Compound	Symmetry	Case	Theory	Remark	Result	expt.
intermetallic V2FeNi9	Immm	-	MACE-MPA-0 (machine-learned potential)	-	heat of formation -0.18 eV per atom	-
Ni2SiO4	Fd-3m	+1.5% biaxial strain in the (111) plane	TPSS	-	maximum local spin moment 1.610 μB	unstrained Ni2SiO4 (Pnma): ordered moment 2.03 μB (for Ni, 2 K, neutron powder diffraction)
Ni2Ge	P63/mmc	-	PBEsol	without LO-TO splitting	top zone-centre optical mode 299 cm-1	-
RuB2 (ruthenium diboride)	Pmmn	+1% biaxial strain in the (010) plane, other dimensions held	r2SCAN	-	average nearest-neighbor distance 1.939 Å; min. Ru–1NN distance 2.169 Å; longest Ru–X distance (X = first-shell neighbor) 2.300 Å	-
NiIr7	Fm-3m	-	r2SCAN+rVV10	-	cell volume per atom 13.8 Å³/atom	-
magnesium cadmium mercury sulfide (MgCd2HgS4)	Pm	+1.2% uniaxial strain along [001]	HSE06	-	calculated energy band gap 2.09 eV	-
manganese iridium boride (Mn2IrB2)	Cmmm	-	r2SCAN+rVV10	-	heat of formation -0.44 eV per atom	-
scandium gallium nitride (Sc6GaN7)	R-3	-	GW (G₀W₀@HSE06)	-	calculated energy band gap 1.55 eV	-
Sr4Au6GaSi	Fmm2	-	SCAN	-	density of states within about 0.4 eV of the Fermi energy 0.438 states/eV per atom	-
indium gallium phosphide (In3GaP4)	P-43m	-	HSE06	doubtful: it includes the strain energy of another functional's geometry	energy of mixing ΔE_mix (reference states: InP and GaP, both in space group F-43m) 17.83 meV atom⁻¹	-
intermetallic MgZr4Zn	P4/mmm	-	r2SCAN	-	density of states within about 0.2 eV of the Fermi energy 0.898 states/eV per atom; orientationally averaged unscreened plasma frequency 3.426 eV; intraband plasma frequency ω_p (E ∥ ab) 3.719 eV; ħω_p,c 2.748 eV; directionally averaged resistivity–mean free path product 14.74 10⁻¹⁶ Ω m²; in-plane ρ_0 × λ (⊥ c) 12.32 10⁻¹⁶ Ω m²	-
intermetallic Ce3CoSn	Pm-3m	-	mBEEF	doubtful	cell volume per atom 26.6 Å³/atom	-
intermetallic LaIrCuZn	R3m	-	PBEsol	-	mass density 9.915 g/cm³; average nearest-neighbor distance 2.604 Å; cell parameter a 4.291 Å; c-axis length 14.50 Å; average of the 14 shortest interatomic distances from the La site 3.243 Å	-
Al4NPAs2	P-42m	-	PBEsol+SOC	-	density of states within about 0.2 eV of the Fermi energy 0.031 states/eV per atom	-
intermetallic V3Al	Pm-3n	-	WC	-	magnetic moment 0.00 μB per atom	-
TiNH	F-43m	-	LDA	-	heat of formation -1.15 eV per atom	-
Ti3HfIn2	P4/mmm	-	r2SCAN	-	density of states within about 0.2 eV of the Fermi energy 0.850 states/eV per atom; orientationally averaged unscreened plasma frequency 3.625 eV; intraband plasma frequency ω_p (E ∥ ab) 4.102 eV; directionally averaged resistivity–mean free path product 13.75 10⁻¹⁶ Ω m²; in-plane ρ_0 × λ (⊥ c) 10.57 10⁻¹⁶ Ω m²	-
intermetallic Mn5Pd	P4/mmm	-	PBEsol	doubtful	S-wave velocity of the polycrystalline material 3.321 km/s; Debye temperature from elastic wave velocities 485.7 K	-
BaSrCa2O2Te2	P3m1	+1.2% biaxial strain in the (0001) plane	HSE06	-	calculated lowest direct bandgap 2.896 eV	-
HfSiSe4	I4_1/amd	-	r2SCAN	-	ε_s 16.7	-
Ga2Al3P5	I-4m2	at 3 GPa	PET-OMat-S (machine-learned potential)	without LO-TO splitting	top zone-centre optical mode 479 cm-1	-
TiRuCN	P-3m1	-	PET-MAD-S 1.6 (machine-learned potential)	-	heat of formation -0.34 eV per atom	-
Sc2Te3 (scandium(III) telluride)	Immm	-	PET-OMAD-S (machine-learned potential)	-	arithmetic mean of the Voigt and Reuss shear moduli 27.14 GPa; E_Hill 64.17 GPa; ν_H 0.182; speed of sound (longitudinal, polycrystalline) 3.573 km/s; S-wave velocity of the polycrystalline material 2.227 km/s; Debye temperature from elastic wave velocities 238.7 K	-
zirconium titanium nitride (Zr3Ti5N4)	Imm2	-	SG4	-	cell volume per atom 13.4 Å³/atom	-
intermetallic Zn5Cu4	I4/mmm	on the lattice of Au5Cu4	PBEsol	without LO-TO splitting	top zone-centre optical mode 144 cm-1	-
strontium copper palladium chloride (Sr2CuPdCl8)	Fmmm	-	LDA	not the ground state; doubtful	heat of formation -1.88 eV per atom	-
AlVO4 (aluminum vanadate)	F-43m	-	BLYP+U	doubtful	harmonic mean of the directional hole effective masses 1.862 m₀	-
intermetallic ScPtRhZn	I-4m2	-	r2SCAN	-	heat of formation -0.95 eV per atom	-
NiAsS (nickel arsenic sulfide)	Pmn2_1	-	r2SCAN	-	density of states within about 0.2 eV of the Fermi energy 0.594 states/eV per atom	-
InNbO4 (indium niobate)	P2/c	-	HSE12s+SOC	-	cell volume per atom 11.8 Å³/atom	volume 11.96 Å³/atom (diffraction)
CsTiO6Cl	P312	-	MACE-MPA-0 (machine-learned potential)	without LO-TO splitting	top zone-centre optical mode 627 cm-1	-
intermetallic BaCa	Fd-3m	-	WC	-	calculated energy band gap 0.00 eV	-